## ordered Ba0.5Ca0.5TiO3 in P4/mmm
DFT (r2SCAN) results
remark: doubtful
direction-averaged hole mass m_h (harmonic mean): 1.216 m_e

## B1 KF, on the lattice of TlF
PBE+SOC results
computed minimum direct band gap: 5.675 eV
experiment: unstrained KF (Fm-3m): band gap 10.9 eV

## YbZn2Sb2 in P-3m1, on the lattice of YbMg2Sb2
DFT-PBEsol results
stiffness matrix element C33: 50.65 GPa
stiffness matrix element C44: 13.65 GPa
Poisson's ratio (Hill): 0.239
longitudinal wave speed c_L in a polycrystal: 2.831 km/s
polycrystalline transverse sound velocity: 1.659 km/s
Debye temperature from elastic constants: 181.5 K
experiment: unstrained YbZn2Sb2 (trigonal CaAl2Si2 type, P-3m1): Debye temperature 204 K (calorimetric, specific heat)

## rocksalt SrS in Fm-3m
DFT (LDA) results
ΔE_f: -2.32 eV/atom
experiment: formation enthalpy -472.4 kJ/mol (298 K)

## anti-CdI2-type Ti2O
SevenNet-0 (machine-learned potential) results
average volume per atom: 12.3 Å3/atom

## TiWAl2Ni2 in Imm2
MACE-MPA-0 (machine-learned potential) results
lowest ω_opt(Γ) (< 0 if imaginary): 67.76 1/cm

## B2NP in R3m
PET-MAD-S 1.6 (machine-learned potential) results
G_VRH: 162.0 GPa
E_Hill: 391.6 GPa
stiffness matrix element C11: 381.9 GPa
stiffness matrix element C12: 130.8 GPa
stiffness matrix element C13: 99.09 GPa
stiffness matrix element C33: 628.4 GPa

## ordered Ga0.5Al0.5As in P3m1
r2SCAN+SOC results
average volume per atom: 22.8 Å3/atom

## RbCdF3 in Pm-3m, -0.75% biaxial strain in the (110) plane
WC results
electron band mass: 0.42 m_e

## spinel CuV2S4, at 4.5 GPa
vdW-DF-cx results
near-Fermi-level density of states (DOS, window half-width ≈ 0.4 eV): 0.767 states/eV per atom
maximum site-projected spin moment: 0.000 Bohr magnetons

## HfTa2C3 in I4/mmm, +1.6% uniaxial strain along [100]
LDA (VWN) results
near-Fermi-level density of states (DOS, window half-width ≈ 0.2 eV): 0.292 states/eV per atom

## Nb3CP2 in R32
DFT-PBEsol results
near-Fermi-level density of states (DOS, window half-width ≈ 0.2 eV): 0.683 states/eV per atom
G_VRH: 96.68 GPa
E_Hill: 252.3 GPa
stiffness matrix element C11: 294.9 GPa
stiffness matrix element C12: 158.9 GPa
stiffness matrix element C13: 160.7 GPa